Simulation summary

Crystal  Symmetry  System  Theory  ab-plane electron-phonon resistivity at 300 K [μΩ cm]  Phonon-induced electrical resistivity in the c direction at 300 K [μΩ cm]  EPC constant λ  Electronic mean free path ℓ at 300 K [nm]  measured
N2 W3  R$\bar{3}$c  -  r²SCAN  87.14  114.9  1.334  1.807  -
Al2 B1  R$\bar{3}$m  -  GGA-PBEsol  5.048  7.421  0.521  14.06  -
L11 PdAg  R$\bar{3}$m  -  GGA-PBEsol  3.046  2.284  0.130  42.81  -
Al3 Ta4  P6/mmm  -  r²SCAN  58.60  44.10  0.840  2.677  -
Al3 Cu1 La3 Si2  P$\bar{6}$2m  -  r²SCAN  104.5  146.9  0.871  2.590  -
rock salt ZrN  Fm$\bar{3}$m  +1.5% (111) biaxial strain  r²SCAN  16.00  15.84  0.873  4.481  unstrained ZrN (Fm-3m): resistivity 14 μΩ cm (ceramic, 293 K, sintered body), electron–phonon coupling constant 0.627 (by McMillan's formula from the critical temperature); unstrained ZrN (NaCl type, Fm-3m): resistivity 13.6 μΩ cm (298 K)
YCd2  P6/mmm  -  GGA-PBEsol  28.39  21.48  0.541  5.075  -
BaNiSi2  R3m  -  r²SCAN  31.15  101.6  0.410  6.304  -